rock-salt terbium(III) nitride was studied in vdW-DF-cx, where its volume equals 14.7 Å³ per atom. Measurements on it find a volume of 15.01 Å³/atom (diffraction). Within revTPSS, marcasite-type RuAs2 (space group Pnnm) is found to have a calculated band gap of 0.44 eV. Experimentally, RuAs2 (Pnnm) has a band gap of 0.69 eV (powder, temperature-dependent resistivity). Sc5Pb3 (space group P63/mcm) was studied in BLYP, where its net magnetic moment equals 0.00 μB per atom. Within DFT (PBE), Pd$_2$ZrIn (space group Fm$\bar{3}$m) is found to have a lattice constant a of 6.627 Å. Measurements on Pd2ZrIn (Fm-3m) find a = 6.536 Å (polycrystal, powder XRD). Within revPBE, Gd2O3 (space group Ia-3) is found to have a formation energy of -3.31 eV per atom. Experimentally, it has a formation enthalpy of -1817.1 kJ/mol (298 K). Within optB88-vdW, cerium hexaboride (space group Pm$\bar{3}$m) is found to have a lattice constant a of 4.123 Å. In the lab, CeB6 (Pm-3m) shows a = 4.132 Å (simple cubic hexaboride, single crystal, lattice parameter measurement on grown crystals). Within G₀W₀@PBE, bismuth orthogermanate (space group I$\bar{4}$3d) (based on the r2SCAN crystal structure) is found to have a calculated band gap of 5.34 eV. In experiments on Bi4Ge3O12 (I-43d), the band gap is 4.1 eV (eulytite, 298 K, approximate). Within r2SCANh, HgIn2Te4 (space group I-42m) is found to have a calculated least direct gap of 1.34 eV. When HgIn2Te4 (I-42m) is measured, the band gap is 0.9 eV (defect stannite, single crystal, 300 K, direct, E perpendicular to c, electroreflectance). Within PBE+D3, perovskite calcium metastannate is found to have a formation energy of -2.35 eV per atom. Within hybrid DFT (HSE06), coloradoite (mercury(II) telluride) is found to have a calculated band gap of 0.00 eV. Measurements on it find a band gap of 0.0 eV (300 K). alunite (KAl$_3$(SO$_4$)$_2$(OH)$_6$) was studied in DFT (r2SCAN), where its formation energy equals -2.00 eV per atom. Experimentally, it has a formation enthalpy of -5169.7 kJ/mol (298.15 K). cubic yttrium(III) oxide (space group Ia$\bar{3}$) (based on the r2SCAN crystal structure) was studied in r2SCAN with its own U and V, where its calculated band gap equals 4.75 eV. Experiment gives it a band gap of 5.6 eV (approximate).